Task: estimate the vdW-DF3-opt2 result for PtSe2 (P-3m1) (remark: without LO-TO splitting).
Answer: highest Γ-point phonon frequency 213 1/cm

In the lab, MgSiP2 (I-42d) shows a volume of 20.65 Å³/atom (diffraction).
Q: What does optB86b-vdW give for chalcopyrite MgSiP2 (I-42d, #122)?
A: The atomic volume is 21 Å³ per atom.

As measured, Sr2Co2O5 (Ima2) has a = 15.778, b = 5.574, c = 5.47 Å (diffraction, on the paper's own axes).
Task: estimate the vdW-DF3-opt2 result for Sr2Co2O5 (Ima2).
Answer: a 16.187 Å, unit-cell parameter b 5.378 Å and cell parameter along the c axis 5.315 Å

When Re2P (Pnma) is measured, the bulk modulus is 304 GPa (powder).
Q: What does B3LYP give for Re2P (Pnma, #62)?
A: The bulk modulus K is 291 GPa.

Q: What does HSEsol give for KNb3O8 (Cmcm, #63)?
A: The maximum phonon frequency at Γ with the non-analytical term correction is 1041 1/cm.

When Lu (P63/mmc) is measured, the C33 is 80.86 GPa (hcp, single crystal, 300 K), the C44 is 26.8 GPa (single crystal) and the C66 is 29.12 GPa (hcp, single crystal, 77.2 K).
Q: What does revPBE+D3 give for Lu (P63/mmc)?
A: The single-crystal elastic constant C33 is 102 GPa, the single-crystal elastic constant C44 is 34.3 GPa and the single-crystal elastic constant C66 is 35.1 GPa.

Task: estimate the r²SCAN result for BiTeCl (P63mc, #186).
Answer: atomic volume 35 Å³ per atom

Q: What does BLYP give for double perovskite Ba2MgWO6?
A: The calculated smallest direct band-gap energy Eg,dir is 2.89 eV.

Experiment gives NbBr5 (phase not stated) a band gap of 2.0 eV.
Q: What does HSE06 give for NbBr5 (P-1, #2)?
A: The calculated electronic band gap is 2.7 eV.

Experimentally, CaO (Fm-3m) has a shear modulus of 81.12 GPa (rock salt, single crystal, 298 K, Hill average from single-crystal constants, ultrasonic pulse), a Young's modulus of 181 GPa (polycrystal, 273 K), a Poisson's ratio of 0.21 (isotropic average of measured elastic constants), a C11 of 224 GPa (lime, single crystal, 298 K) and a C12 of 59 GPa (NaCl type, single crystal, 298 K).
Q: What does vdW-DF3-opt2 give for rock-salt CaO (Fm-3m, #225)?
A: The shear modulus (isotropic average) is 81.1 GPa, the E (polycrystalline average) is 197 GPa, the orientation-averaged Poisson's ratio is 0.214, the single-crystal elastic constant C11 is 231 GPa, the single-crystal elastic constant C12 is 56.4 GPa and the single-crystal elastic constant C13 is 56.4 GPa.

Task: estimate the r²SCAN result for m-GaTe (on the r2SCAN+D4 structure) (remark: of the electrons alone, at long wavelengths).
Answer: index of refraction 2.91 and birefringence Δn 0.392

Task: estimate the r²SCAN result for Fe2BP3O12 (P63/m, #176).
Answer: formation energy -2.2 eV/atom

Experiment gives PtSn (P63/mmc) a formation enthalpy of -117 kJ/mol (give or take 0.022, at 298 K, by direct calorimetry).
Task: estimate the r²SCAN result for NiAs-type PtSn (P63/mmc).
Answer: formation energy -0.6 eV/atom

Measurements on HgSe (F-43m) find a bulk modulus of 51.6 GPa (zinc blende, high-pressure elastic constant measurement).
Q: What does MS2 give for zinc-blende HgSe (F-43m, #216)?
A: The bulk modulus K is 50 GPa.

Measurements on Ru2Ge3 (P-4c2) find a = 5.67, c = 9.184 Å (diffraction).
Q: What does optB88-vdW give for Ru2Ge3 (P-4c2, #116)?
A: The a is 5.783 Å and the cell parameter along the c axis is 9.384 Å.

In experiments on SrCrO4 (P21/c), the optical gap is 2.45 eV (taken as an indirect gap, at an unstated temperature, by optical absorption, on a single crystal).
Q: What does DD-r2SCANH with spin-orbit coupling give for SrCrO4 (P21/c) (on the r2SCAN structure)?
A: The calculated electronic band gap is 5.7 eV.

Task: estimate the r2SCAN+U result for orthopyroxene-type MnGeO3.
Answer: calculated smallest direct band-gap energy Eg,dir 1.80 eV

Experiment gives NaNO2 (Imm2) a bulk modulus of 21.9 GPa (single crystal, X-ray diffraction in a diamond anvil cell).
Task: estimate the revTPSS result for ferroelectric NaNO2.
Answer: bulk modulus K 23 GPa

Experiment gives LaB6 (Pm-3m) a C44 of 84 GPa (single crystal, 200 K, ultrasonic).
Task: estimate the vdW-DF3-opt2 result for LaB6 (Pm-3m, #221).
Answer: single-crystal elastic constant C33 480 GPa, single-crystal elastic constant C44 92.1 GPa and single-crystal elastic constant C66 92.1 GPa

When Na5Al3F14 (P4/mnc) is measured, the formation enthalpy is -7580 kJ/mol (298 K, thermochemical tables).
Task: estimate the r²SCAN result for Na5Al3F14 (P4/mnc, #128).
Answer: formation energy -3.5 eV/atom

Task: estimate the PBE0 result for Ag2PdO2 (Immm, #71).
Answer: calculated electronic band gap 1.7 eV

Q: What does r²SCAN give for Mn3Al2Si3O12 (Ia-3d, #230)?
A: The cohesive energy E_coh is 6.03 eV/atom.

Experimentally, Nb2CAs (P63/mmc) has a = 3.31, c = 11.9 Å (MAX phase).
Q: What does PBE give for Nb2CAs MAX phase (P63/mmc, #194)?
A: The a is 3.333 Å and the cell parameter along the c axis is 12.007 Å.

Experimentally, GaN (P63mc) has a zone-centre LO phonon of 735 cm⁻¹ (wurtzite, 298 K, A1, Raman).
Q: What does r2SCAN+D3 give for wurtzite GaN?
A: The maximum phonon frequency at Γ with the non-analytical term correction is 746 1/cm.